Computed values

[vdW-DF-cx] hexagonal titanium diboride: C33 = 458 GPa, C44 = 267 GPa, C66 = 293 GPa [measured: C33 = 440 GPa (single crystal), C44 = 250 GPa (single crystal), C66 = 299 GPa (single crystal, 300 K, rectangular parallelepiped resonance)]
[DFT (LDA)] rock-salt hafnium nitride (space group Fm-3m, no. 225): C33 = 677 GPa, C44 = 126 GPa, C66 = 126 GPa [measured: C44 = 150 GPa (rock salt)]
[DFT-PBE] MAX-phase GaTi2N: C33 = 278 GPa, C44 = 120 GPa, C66 = 111 GPa
[DFT-PBEsol] cubic perovskite potassium tantalate: C33 = 454 GPa, C44 = 99.6 GPa, C66 = 99.6 GPa [measured: C44 = 109 GPa (at room temperature)]
[optB88-vdW] gamma-CuI (space group F-43m): C33 = 51.6 GPa, C44 = 20.4 GPa, C66 = 20.4 GPa [measured: C44 = 18.2 GPa (sphalerite)]
[HSE06+D3] CuCrO2 (space group R-3m): C33 = 516 GPa, C44 = 25.5 GPa, C66 = 87.2 GPa [measured: C33 = 470 GPa (experimental value quoted from Aktas et al.)]
[r²SCANh] NaCl-type barium sulfide: C33 = 98.6 GPa, C44 = 19.5 GPa, C66 = 19.5 GPa
[vdW-DF2] hcp ruthenium (space group P63/mmc, no. 194): C33 = 507 GPa, C44 = 145 GPa, C66 = 153 GPa [measured: C33 = 640.5 GPa, C44 = 181 GPa (hcp, 300 K), C66 = 187.5 GPa (hcp, 300 K)]
[r²SCANh] dhcp La (space group P63/mmc): C33 = 44.0 GPa, C44 = 10.7 GPa, C66 = 11.9 GPa
[r²SCAN+D3] hcp gadolinium: C33 = 80.4 GPa, C44 = 23.6 GPa, C66 = 25.6 GPa [measured: C33 = 71.23 GPa (quoted from Palmer), C44 = 20.8 GPa (hexagonal, single crystal, 298 K)]
[DFT (LDA)] Tl3AsSe3 (space group R3m): C33 = 38.6 GPa, C44 = 8.6 GPa, C66 = 8.2 GPa [measured: C33 = 37.2 GPa (acoustic velocity), C44 = 8.15 GPa (acoustic velocity)]
[HSEsol] LaPO4 (space group P21/c): C33 = 192 GPa, C44 = 49.9 GPa, C66 = 49.6 GPa
[revPBE+D3] rock-salt europium selenide: C33 = 140 GPa, C44 = 21.7 GPa, C66 = 21.7 GPa [measured: C44 = 22.8 GPa (cubic, 77 K)]
[rVV10] half-Heusler BiPdLa: C33 = 118 GPa, C44 = 26.4 GPa, C66 = 26.4 GPa
[rVV10] hcp hafnium (space group P63/mmc, no. 194): C33 = 202 GPa, C44 = 53.5 GPa, C66 = 55.8 GPa [measured: C33 = 197 GPa (hcp, single crystal), C44 = 55.7 GPa (hcp, 298 K), C66 = 52 GPa (hcp, single crystal, 298 K, contains 4.1 mass% Zr)]
[DFT-HSE06] NaTl-type InLi: C33 = 49.9 GPa, C44 = 38.0 GPa, C66 = 38.0 GPa [measured: C44 = 26.66 GPa (single crystal, 293 K, ultrasonic)]
[revPBE] Nb2CAs MAX phase (space group P63/mmc): C33 = 330 GPa, C44 = 158 GPa, C66 = 107 GPa
[r²SCAN+rVV10] skutterudite Fe4CeP12: C33 = 383 GPa, C44 = 141 GPa, C66 = 141 GPa
[SCAN] Ca2MgSi2O7 (dicalcium magnesium disilicate) (space group P-421m, no. 113): C33 = 168 GPa, C44 = 33.3 GPa, C66 = 65.8 GPa [measured: C33 = 151 GPa (295 K, piezoelectric resonance), C44 = 30 GPa (295 K, piezoelectric resonance), C66 = 54 GPa (295 K, piezoelectric resonance)]
[RPBE] ilmenite iron(II) titanate (space group R-3, no. 148): C33 = 207 GPa, C44 = 40.8 GPa, C66 = 66.5 GPa
[vdW-DF-cx] scheelite-type BaWO4 (space group I41/a): C33 = 82.9 GPa, C44 = 27.8 GPa, C66 = 36.7 GPa
[BLYP] post-perovskite PtCaO3: C33 = 275 GPa, C44 = 54.4 GPa, C66 = 56.3 GPa
[r²SCAN0] ZrSi2 (zirconium disilicide) (space group Cmcm, no. 63) (remark: perhaps far from converged in the k-mesh): C33 = 331 GPa, C44 = 119 GPa, C66 = 126 GPa
[revPBE+D3] rock-salt MgS (space group Fm-3m): C33 = 178 GPa, C44 = 57.5 GPa, C66 = 57.5 GPa
[rVV10] spherocobaltite (cobalt carbonate): C33 = 151 GPa, C44 = 49.4 GPa, C66 = 63.0 GPa
[r²SCANh] sperrylite (platinum diarsenide): C33 = 352 GPa, C44 = 86.6 GPa, C66 = 86.6 GPa
[BLYP] In5CoCe (space group P4/mmm, no. 123): C33 = 87.7 GPa, C44 = 23.8 GPa, C66 = 33.6 GPa
[optB86b-vdW] gamma-titanium aluminide: C33 = 174 GPa, C44 = 115 GPa, C66 = 41.3 GPa
[OFR2] zinc-blende aluminum phosphide: C33 = 131 GPa, C44 = 63.1 GPa, C66 = 63.1 GPa
[B3LYP] RbTi2(PO4)3 (space group R-3c): C33 = 238 GPa, C44 = 83.8 GPa, C66 = 54.5 GPa
[rev-vdW-DF2] In2HgTe4 (space group I-42m, no. 121): C33 = 36.8 GPa, C44 = 17.6 GPa, C66 = 23.4 GPa [measured: C33 = 44.7 GPa (defect stannite, single crystal, 77 K, ultrasonic), C44 = 21.4 GPa (defect stannite, single crystal, ultrasonic pulse superposition), C66 = 24.1 GPa (defect stannite, single crystal, ultrasonic pulse superposition)]
[vdW-DF3-opt2] monoclinic zirconia: C33 = 222 GPa, C44 = 86.4 GPa, C66 = 129 GPa